With r2SCAN, we obtain for Cs2CaICl3 (space group Immm, #71) (remark: doubtful: the cell and its end members may not have kept one structure) an energy of mixing from Cs2CaI4 and Cs2CaCl4 in the I4/mmm structure of 63.04 meV/atom.

With HSE06+BSE, we obtain for ScTaO4 (space group C2/c) a binding energy of the lowest direct exciton of 0.471 eV and a refractive index at 589 nm with excitons of 2.308.

Calculations on calcite calcium carbonate (2.5 GPa) with HSE06 yield a computed smallest direct gap of 7.307 eV.

With PBEsol on HSE06 bands + SOC, we obtain for SrCa2Sb2 (space group P-3m1) an electron mobility at 300 K (mean over directions) of 43.33 cm²/(V s), an electron mobility at 300 K (in the basal plane) of 50.12 cm²/(V s), an electron mobility at 300 K (along c) of 29.76 cm²/(V s), a hole mobility at 300 K (mean over directions) of 39.75 cm²/(V s), a hole mobility at 300 K (in the basal plane) of 22.18 cm²/(V s) and a hole mobility at 300 K (along c) of 74.89 cm²/(V s).

With HSE06, we obtain for Y2AuAg (space group Fm-3m, #225) a density of states within about 0.2 eV of the Fermi level of 0.470 states/eV per atom and a mean Fermi velocity of 5.664 10⁵ m/s.

Calculations on In4Al2PSb5 (space group P3m1, #156) with PBEsol yield a computed band gap of 0.00 eV.

With BLYP+SOC, we obtain for ScHfIrCu (space group F-43m, #216) a volume of 17.9 Å³ per atom.

With SevenNet-0+D3(BJ) (machine-learned potential), we obtain for Bi2Te2S (space group C2/m) a volume of 30.6 Å³ per atom. When Bi2Te2S (R-3m) is measured, the volume is 32.48 Å³/atom (diffraction).